r²SCAN gives TaAu2 (space group Cmcm) a mean atomic volume of 17.2 A^3/atom.

r²SCAN gives Mg2IrSi (space group P63/mmc) a heat of formation of -0.64 eV atom⁻¹.

r2SCAN+rVV10 gives K5LiIn2NHS5 (space group P-1) a density of 2.70 g/cm3, an E_hull (compound itself excluded from the hull) of 65 meV/atom and an E_coh of 3.33 eV atom⁻¹.

r²SCAN predicts that Ga17As15 (110) (space group I-43m) (remark: on the Ga5As3 side of (110), next to As and Ga) has a r2SCAN H2(g) dissociative chemisorption barrier of 0.56 eV, an E_a(H2* dissociation, r2SCAN) of 0.64 eV, an energy of the H2 dissociation transition state with the r2SCAN functional of 0.56 eV and an adsorption energy ΔE_ads of H2 dissociated into neighboring fragments, calculated with r2SCAN of 0.05 eV.

the RPA on two polymorphs (on r2SCAN's orbitals) gives half-Heusler ZrNiGe (space group F-43m) a RPA total-energy difference with respect to the other phase (positive if this one is higher) of 15 meV/atom.

HSE gives h-BaTiO3 a computed minimum direct band gap of 3.32 eV and a computed E_gap with SO coupling of 3.32 eV. Experimentally, BaTiO3 (tetragonal, P4mm) has a smallest direct gap of 3.05 eV (single crystal, 298 K, from k^2 extrapolation, optical absorption edge) and a band gap of 3.3 eV.

r²SCAN predicts that the point defect Va_O (q = 0) in Ba2BiV2O7(PO4) (space group P21/c) (μ_O at the O-rich limit) has a defect formation enthalpy ΔH_f of 4.55 eV.

HSE gives monoclinic SrBiO3 a computed bandgap energy of 1.19 eV.

GGA-PBEsol predicts that Zr5TiGeN2Te (space group Pmmn) has a mean atomic volume of 16.6 A^3/atom.

HSE predicts that ZnNiO2 (space group R-3m) has a mean atomic volume of 9.4 A^3/atom.

r²SCAN predicts that the (11-23) surface of CaAu3Al7 (space group R-3c) has an E_vac − E_F of 3.99 eV.

HSE predicts that Li3Ba5Ag2Te5F5 (space group P-4m2) has a net spin moment of 0.00 μ_B/atom.

r²SCAN gives TiSn4Ge3O12 (space group I-42d) a bulk modulus B of 46 GPa.

r2SCAN+rVV10 predicts that ZrSi2 (space group P6222) has a shear modulus G of 105 GPa and a modulus of elasticity of 251 GPa. Measurements on ZrSi2 (Cmcm) find a Young's modulus of 259.97 GPa.

r²SCAN gives Mg2CdSe3 (21-32) (space group P-3m1) a surface energy per unit area of 0.54 J m-2.

r²SCAN gives ZnSO4 (space group F-43m) a mean atomic volume of 19.7 A^3/atom. In experiments on ZnSO4 (Pnma), the volume is 11.55 Å³/atom (diffraction).